r2SCAN-L gives Sc3CuZn3Si2 (space group P-62m) a calculated band-gap energy of 0.00 eV.
As measured, Ca3OSi (Imma) has a band gap of 0.87 eV (powder, diffuse reflectance). r²SCAN gives Ca₃OSi (space group Imma) a calculated band-gap energy of 0.32 eV.
HSE06+D3(BJ) gives ZrMoSe4 (space group Cm) a calculated band-gap energy of 0.48 eV.
PBEsol gives K4LiAg3Ti2S8 (space group P1) a calculated band-gap energy of 0.21 eV.
PBEsol gives FeInZr₂ (space group P4/mmm) a calculated band-gap energy of 0.00 eV.
PBEsol predicts that AgF₄Li₃Pb₄Te₄ (space group I4̄2m) has a calculated band-gap energy of 1.00 eV.
HSE06 gives the (001) surface of NbGa (space group I41/amd) (4.9 Å film) a calculated band-gap energy of 0.00 eV.
HSE06 gives the (1 1 0) surface plane of AuIrLa₃ (space group Cmcm) (11.9 Å thick film) a calculated band-gap energy of 0.00 eV.
HSE03 gives the (0 1 0) surface plane of ClH₂O₂Tb (space group P2₁/m) (5.4 Å thick film) (remark: not the ground state) a calculated band-gap energy of 5.02 eV.
PBEsol predicts that the (0 1 0) surface plane of Cd₂MgTe₃ (space group Cc) (20.6 Å thick film) has a calculated band-gap energy of 1.47 eV.
HSE06 predicts that the (110) surface of Ca2Ni3O8 (space group C2/m) (15.0 Å film) has a calculated band-gap energy of 2.05 eV.
HSE03+SOC predicts that Ta3Nb3B8 (space group P-1) has a calculated band-gap energy of 0.00 eV.
HISS predicts that the (1 0 1) surface plane of silver tetrabromomercurate(II) (Ag₂HgBr₄) (space group I4̄2m) (5.4 Å thick film) has a calculated band-gap energy of 3.86 eV.
HSE06 gives O₈PbSn₃ (space group Pm) a calculated band-gap energy of 1.84 eV.
r²SCAN predicts that the (110) surface of SrMg4 (space group I4/m) (10.2 Å film) has a calculated band-gap energy of 0.00 eV.
HSE06 predicts that the (1 0 0) surface plane of LiNaTe (space group P4/nmm) (11.2 Å thick film) has a calculated band-gap energy of 2.65 eV.
vdW-DF3-opt2 gives As₂BiP₃Y₆ (space group C2) a calculated band-gap energy of 0.00 eV.
rVV10 predicts that a 2D slab of Pt₂SSe₅V (space group Cm) (1L) has a calculated band-gap energy of 0.27 eV.
r2SCAN+rVV10 predicts that the (1 0 0) surface plane of CoGe₂Y (space group Cmcm) (8.2 Å thick film) has a calculated band-gap energy of 0.00 eV.
In the lab, bulk Ni3S2 (R32) shows a band gap of 0 eV (a metal, no gap). LDA gives the (0001) surface plane of heazlewoodite (nickel subsulphide) (4.7 Å thick film) a calculated band-gap energy of 0.00 eV.
HSE06 gives a thin (101)-oriented layer of Cu₃O₆Sr₂Y (≈11-Å-thick layer with the outermost Cu substituted by Zn, indices in the ordered crystal's lattice basis) a calculated band-gap energy of 0.00 eV.
HISS gives As₂Ga₂In₃Sb₃ (space group I4̄m2) a calculated band-gap energy of 0.47 eV.
HSE06 gives Br₂HK (space group P6₃/mmc) a calculated band-gap energy of 5.60 eV.
HSE06 gives the (1 0 0) surface plane of Ag₂RaSe₄Si (space group I222) (10.3 Å thick film) (remark: doubtful: the cells may differ in a second way, such as a distortion that only some of them made, so their differences needn't come from the stated change) a calculated band-gap energy of 1.62 eV.
r2SCAN+D3(BJ) gives the (10-10) surface of CaCu2Al (space group R-3m) (12.1 Å film) a calculated band-gap energy of 0.00 eV.
mBEEF gives the (1 0 0) surface plane of ordered Mg₀.₂Cd₀.₈S (space group I4̄m2) (8.2 Å thick film) a calculated band-gap energy of 2.50 eV.
HSE12 predicts that In4Al4Se7S (space group Pm) has a calculated band-gap energy of 1.48 eV.
r²SCAN gives MnV5Co8Ga2 (space group Amm2) a calculated band-gap energy of 0.00 eV.
Experimentally, CrI3 (R-3) has an optical gap of 1.5 eV (film, 1 layer, differential reflectance). rVV10 predicts that a 2D slab of chromium(III) iodide (CrI₃) (space group R3̄) (2 ML) has a calculated band-gap energy of 1.16 eV.
When LiYF4 (I41/a) is measured, the band gap is 10.3 eV (scheelite, single crystal). r2SCAN+SOC predicts that scheelite lithium yttrium fluoride has a calculated band-gap energy of 8.93 eV.
r2SCAN+rVV10 predicts that Al₆CoFe₂Ru₃ (space group Amm2) has a calculated band-gap energy of 0.00 eV.
GW (G0W0@HSE06) gives CsO₂Tl (space group C2/m) a calculated band-gap energy of 2.41 eV.